Simulation summary

Na3VH6 (sodium vanadium hydride) in R-3 (on the lattice of Na3CrH6) was studied in LDA, where its calculated Eg equals 0.0 eV.
the Ba-Ca-Mg compound BaCaMg in Imma was studied in HSE06, where its calculated Eg equals 0.0 eV.
Within HSE06, Ta2Ti3N5 in P-6m2 is found to have a calculated Eg of 0.0 eV.
Ba3GeN in Pm-3m was studied in HSE06, where its calculated Eg equals 0.0 eV.
Ca2HgZnS4 (calcium mercury zinc sulfide) in R3m was studied in evGW0@r²SCAN, where its calculated Eg equals 2.2 eV.
alpha-ZrNCl in Pmmn was studied in HSE06+D3(BJ), where its calculated Eg equals 2.9 eV. In the lab, ZrNCl (R-3m) shows a band gap of 2.5 eV.
Within HSE06, Al8PAs3Sb4 in R3m is found to have a calculated Eg of 1.1 eV.
Within vdW-DF3-opt2, PbSn3S4 (lead tin sulfide) in Cmmm is found to have a calculated Eg of 0.0 eV.
Hg4S3Se in I4/mmm was studied in mBEEF, where its calculated Eg equals 0.0 eV.
Within DSH, Sc2Hf2O7 in C2/m is found to have a calculated Eg of 7.4 eV.
Within r2SCAN, the Ca-Zn-La-Ag compound CaZnLaAg in P4mm is found to have a calculated Eg of 0.0 eV.
LaAsO4 in I41/amd (on the lattice of LaVO4) was studied in HSE06, where its calculated Eg equals 6.1 eV.